{"compound": "SbB₃N₄", "space_group": "P4̄3m, cubic", "method": "DFT-PBEsol", "density [g/cc]": 5.231, "average nearest-neighbor distance ⟨dNN⟩ [Å]": 1.728, "a-axis lattice constant [Å]": 4.056, "mean distance between the antimony site and the 4 closest atoms [Å]": 2.029}
{"compound": "Na3LiO2", "space_group": "Pn-3m", "method": "DFT (LDA)", "cell volume per atom [A^3/atom]": 12}
{"compound": "Ti₂AlC MAX phase", "space_group": "P6₃/mmc, hexagonal", "system": "(0001)-plane biaxial strain: -1%", "method": "CHGNet 0.3.0 (machine-learned potential)", "strain-induced change in total energy [meV per atom]": 2.052, "mean in-plane stress (negative in compression) [GPa]": -2.354}
{"compound": "TaRhAl2", "space_group": "P4/mmm", "system": "on the lattice of TaRhCo2", "method": "DFT-PBEsol", "electrical resistivity at 300 K [uOhm cm]": 9}
{"compound": "hcp rhenium", "experimental value": "resistivity = 19.3 μΩ cm (hcp, 293 K)", "method": "DFT-PBEsol", "electrical resistivity at 300 K [uOhm cm]": 12}
{"compound": "tungsten", "experimental value": "bulk modulus = 311 GPa (bcc, single crystal, 300 K, adiabatic)", "method": "DFT-PBEsol", "B0 [GPa]": 328}
{"compound": "TaSi₂C₃", "space_group": "I4̄m2, tetragonal", "method": "DFT-PBEsol", "cell volume per atom [A^3/atom]": 12}
{"compound": "ordered Si₀.₅Ge₀.₅", "space_group": "P3̄m1, trigonal", "system": "uniaxial strain ∥ [0001]: +1.2%", "method": "MACE-MPA-0 (machine-learned potential)", "strain-induced change in total energy [meV per atom]": 1.715, "uniaxial stress σ (positive in tension) [GPa]": 2.081}
{"compound": "ScCo2Si2", "space_group": "I4/mmm", "method": "DFT-PBEsol", "density [g/cc]": 5.486, "average nearest-neighbor distance ⟨dNN⟩ [Å]": 2.352, "a-axis lattice constant [Å]": 3.731, "c-axis length [Å]": 9.525, "mean distance between the scandium site and the 16 closest atoms [Å]": 2.958}
{"compound": "ordered Sr₀.₇₅Ca₀.₂₅S", "space_group": "Pm3̄m, cubic", "method": "PET-OMAD-S (machine-learned potential)", "B0 [GPa]": 53}
{"compound": "Rb3NaBr4", "space_group": "Pm-3m", "method": "PBE+D4", "remark": "doubtful: the cell and its end members may not have kept one structure", "enthalpy of mixing ΔH_mix from the Fm3̄m end members NaBr and RbBr [meV per atom]": 54.46}
{"compound": "PbGe", "space_group": "F4̄3m, cubic", "system": "at the lattice parameters of SnGe", "method": "DFT-PBEsol", "remark": "without LO-TO splitting", "highest phonon wavenumber at q = 0 (without LO–TO splitting) [cm⁻¹]": 206}
{"compound": "Rb₃AgBr₄", "space_group": "Pm3̄m, cubic", "method": "DFT-PBEsol", "θD from elastic constants [K]": 140.7}
{"compound": "iridium disulfide", "space_group": "P4₂/mnm, tetragonal", "experimental value": "IrS2 (Pnma): volume = 16.54 Å³/atom (diffraction)", "method": "SCAN", "cell volume per atom [A^3/atom]": 17}
{"compound": "GaB3P4", "space_group": "P-43m", "method": "DFT-PBE", "cell volume per atom [A^3/atom]": 14}
{"compound": "zinc telluride", "experimental value": "Poisson's ratio = 0.31, longitudinal speed of sound = 3.8 km/s (298 K), Debye temperature = 225 K (cubic, single crystal)", "method": "DFT-PBEsol", "Poisson's ratio νH in the Hill approximation": 0.293, "longitudinal wave velocity of the polycrystalline aggregate [km s⁻¹]": 3.816, "vt (polycrystal) [km s⁻¹]": 2.064, "θD from elastic constants [K]": 226.1}